Q: What does r2SCAN+rVV10 give for K2Ag3AuTe3 (C2/m)?
A: The B_0 is 30 GPa.

Task: estimate the DFT (r2SCAN) result for Sr2Sc2O5 (C2/m).
Answer: mean atomic volume 14.7 Å³/atom

Q: What does DFT (r2SCAN) give for Zn4CoMnGe3Te9 (Cm)?
A: The shear modulus μ is 22 GPa and the Young's modulus is 56 GPa.

Task: estimate the DFT (r2SCAN) result for Sn4C (P-3m1).
Answer: signed distance to the hull of all other phases (positive above) 65 meV per atom, cohesive energy 4.07 eV per atom and electronic density of states at the Fermi level N(E_F) 0.12 per eV per atom

Q: What does r2SCAN+rVV10 give for K2P7I11 (P1)?
A: The mean atomic volume is 39.1 Å³/atom.

Q: What does r2SCAN+DMFT at 600 K with U = 5.9 eV and a fixed double counting, paramagnetic give for CrB2 (R-3m) (u: 5.9, double counting: fixed, bands: r2scan, kelvin: 600)?
A: The E_g (DMFT, paramagnetic) is 0.0 eV and the mass renormalisation factor within DMFT is 1.33.
Measurements on CrB2 (P6/mmm) find a band gap of 0 eV (a metal, no gap).

Q: What does DFT (r2SCAN) give for Ca3TiN3 (Cmcm)?
A: The shear modulus μ is 47 GPa and the Young's modulus is 119 GPa.

Task: estimate the r2SCAN+rVV10 result for Cu2ZnAs2 (C2).
Answer: mean atomic volume 18.2 Å³/atom

Q: What does r2SCAN+rVV10 give for MnCoAsF (Pmm2)?
A: The mean atomic volume is 13.6 Å³/atom.

Task: estimate the DFT (r2SCAN) result for Sr3SnO4 (Cmc21).
Answer: net spin moment 0.00 μB per atom

Task: estimate the DFT (r2SCAN) result for Sc2VON2 (Immm).
Answer: ΔE_f -2.30 eV per atom

Task: estimate the DFT (r2SCAN) result for the (100) facet of LiBSe2O8 (P-4) (remark: may be polar).
Answer: surface energy per unit area 0.61 J/m²